GaBa2Se3 in P21/c by r²SCAN -> heat of formation -1.79 eV per atom
CoTi3B in Pm-3m by r²SCAN -> heat of formation 0.00 eV per atom
SnSe2 in Pa-3, no spin by r2SCAN+rVV10 -> heat of formation -0.22 eV per atom [experiment: SnSe2 (P-3m1): formation enthalpy = -124.7 kJ/mol (298 K)]
NdFeO3 in R-3c by r2SCAN+U -> heat of formation -2.78 eV per atom [experiment: NdFeO3 (Pnma): formation enthalpy = -1360 kJ/mol (compiled experimental thermochemistry)]
Sn3InCr4Ti8 in P-43m by r²SCAN -> heat of formation -0.25 eV per atom
W2TiO6 in P-421m by r2SCAN+U -> heat of formation -2.42 eV per atom
Os3MoTi4 in Im-3m by r²SCAN -> heat of formation -0.63 eV per atom
InGaS in Cmcm by r2SCAN+rVV10 -> heat of formation -0.36 eV per atom
OsGaO4 in Cmmm by r²SCAN -> heat of formation -1.46 eV per atom
MgAgAs-type PtLuSb by r2SCAN+rVV10 -> heat of formation -1.30 eV per atom
Cu3P in P63cm by r2SCAN+rVV10 -> heat of formation -0.04 eV per atom [experiment: formation enthalpy = -129 kJ/mol, or -0.3342 eV/atom (298 K, relative to white phosphorus)]
Al2Co5Te3 in P63mc by r2SCAN+rVV10 -> heat of formation -0.23 eV per atom